Calculated properties

Crystal & Space group & Theory & Result & measured \\
\hline
CaPtAl2 & Cmcm & r2SCAN & electrons per atom (filled shells, Pt 5d) 9.1; band centre from the Fermi level (filled shells, Pt 5d) -4.10 eV; electrons per atom (filled shells, Al 3p) 2.4; band centre from the Fermi level (filled shells, Al 3p) -2.98 eV & - \\
H1 Li1 O3 P1 Tl1 & #5 & r²SCAN+rVV10 & hole mass (along c) 1.5 m_e; hole mass (along b) 2.5 m_e; hole mass (normal to the bc plane) 7.6 m_e & - \\
PbNi(SO4)2 & C2/m & r²SCAN+U & formation energy -1.60 eV per atom & - \\
Cl6 I1 Na1 & #15 & r²SCAN+rVV10 & formation energy -0.74 eV per atom & - \\
Ir3 La6 Sb1 & #11 & r2SCAN & field gradient Vzz (Sb) 5.33 ×10²¹ V/m²; field gradient's asymmetry (Sb) 0.50; quadrupole coupling size (Sb) 69.9 MHz; highest NQR line (Sb) 20.1 MHz & - \\
Ag2 Mn1 Ni1 O4 & #10 & r²SCAN+U & energy above hull 0.0 meV/atom; density 6.93 g/cm³ & - \\
C4H12N4O6 & C2/c & r²SCAN+rVV10 & electron mass (along b) 3.8 m_e; electron mass (along c) 4.2 m_e; electron mass (normal to the bc plane) 20 m_e & - \\
C1 La6 N2 O3 & #12 & r2SCAN & elastic constant (C46) -1.9 GPa & - \\
KTbCr2O8 & P212121 & r2SCAN & distance to the next valence band 0.00 eV & - \\
SrPdGa4 & Cmcm & r2SCAN & mean Bader charge (Sr) 1.31 e; mean Bader charge (Pd) -1.01 e; mean Bader charge (Ga) -0.07 e & - \\
Fe4AlGe & C2/m & r²SCAN + spin-orbit coupling & magnetic anisotropy constant 0.065 MJ/m³; magnetic anisotropy energy 0.0076 meV per magnetic atom; magnetic anisotropy field 0.10 T; magnetic hardness parameter 0.18; bound on the energy product 122 kJ/m³; spin magnetisation 1.57 T & - \\
paraelectric antimony sulphoiodide & - & r²SCAN+rVV10 & elastic constant (C11) 32.1 GPa; elastic constant (C12) 10.9 GPa; elastic constant (C13) 9.6 GPa; elastic constant (C22) 64.8 GPa; elastic constant (C23) 17.1 GPa; elastic constant (C33) 33.4 GPa & - \\
Hf1 In1 Sc3 & #11 & r2SCAN & field gradient Vzz (Hf) 4.65 ×10²¹ V/m²; field gradient's asymmetry (Hf) 0.13; quadrupole coupling size (Hf) 379 MHz; highest NQR line (Hf) 81.0 MHz; field gradient Vzz (In) 0.44 ×10²¹ V/m²; field gradient's asymmetry (In) 0.75 & - \\
Cu2FeF9 & P-3m1 & r²SCAN+U shifted to the HSE06 gap & refractive index at 589 nm (across c) 2.13; refractive index at 589 nm (along c) 2.08 & - \\
Cu2NiS3 & Imm2 & r2SCAN & mean spins with what they induce (Ni) 1.33 μB & - \\
Al4 Au3 In1 Y2 & #115 & r2SCAN & colour CIELAB (L*) 75; colour CIELAB (a*) -3; colour CIELAB (b*) 0.00; colour CIELAB (C*) 3 & - \\
Al2 Cr1 V3 & #65 & r2SCAN & shear modulus 77.2 GPa; Young's modulus 187 GPa; Poisson ratio 0.21; density 5.02 g/cm³; hydrostatic bulk modulus 106 GPa; universal anisotropy index 0.93 & - \\
YbOBr & P4/nmm & r²SCAN+rVV10 & magnetisation 0.20 T & - \\
InRh3O6 & Cmmm & r2SCAN & formation energy -1.12 eV per atom & - \\
Ga1 S3 Sb1 & #62 & r²SCAN + spin-orbit coupling & valence spin splitting 0.00 meV; valence spin splitting coefficient α 0.00 eV Å; conduction spin splitting 0.00 meV; conduction spin splitting coefficient α 0.00 eV Å & - \\
Sn & P6/mmm & r2SCAN & nearest neighbours (Sn–Sn) 3.02 Å & - \\
Er6 Ga1 Ni2 & #71 & r2SCAN & interband ε2 (3 eV) 12; interband ε2 (5 eV) 5.6 & - \\
O5 Sb1 V1 & #15 & r2SCAN & density 4.17 g/cm³ & - \\
O2 Sc4 Si3 Y2 & #139 & r2SCAN & mean Bader basin volume (Y) 16.8 Å³; mean Bader basin volume (Sc) 10.9 Å³; mean Bader basin volume (Si) 33.9 Å³; mean Bader basin volume (O) 12.9 Å³ & - \\
Co1 Cu1 Ga1 Hf1 & #216 & r2SCAN & formation energy -0.32 eV per atom & - \\
Al8 Au4 Ga1 Sr1 & #99 & r2SCAN & electrons per atom (filled shells, Al 3p) 2.2; band centre from the Fermi level (filled shells, Al 3p) -3.74 eV & - \\
Co1 S8 Ti4 & #12 & r2SCAN & elastic constant (C11) 98.6 GPa; elastic constant (C12) 27.4 GPa; elastic constant (C13) 25.0 GPa; elastic constant (C22) 160 GPa; elastic constant (C23) 31.4 GPa; elastic constant (C33) 162 GPa & - \\
In$_{2}$Te$_{3}$ (indium sesquitelluride) & #14 & r²SCAN+rVV10 & volume 36.5 Å³ per atom & In2Te3 (F-43m): volume 35.18 Å³/atom (diffraction) \\
In1 Pt2 Sb1 Zr2 & #122 & r²SCAN shifted to the HSE06 gap & refractive index at 589 nm (across c) 5.30; refractive index at 589 nm (along c) 5.53 & - \\
Bi1 Mg3 N1 & #12 & r2SCAN & resistivity times mean free path along worst axis 98.1 ×10⁻¹⁶ Ω m² & - \\
Hf1 In1 N1 Y2 & #123 & r2SCAN & site moments (Y) 0.04 μB; site moments (Hf) 0.17 μB; site moments (In) -0.04 μB & - \\
C2 Co3 Ta6 V3 & #44 & r2SCAN & states at Fermi level with spin-orbit coupling 0.63 per eV per atom; cohesive energy with spin-orbit coupling 6.69 eV/atom & - \\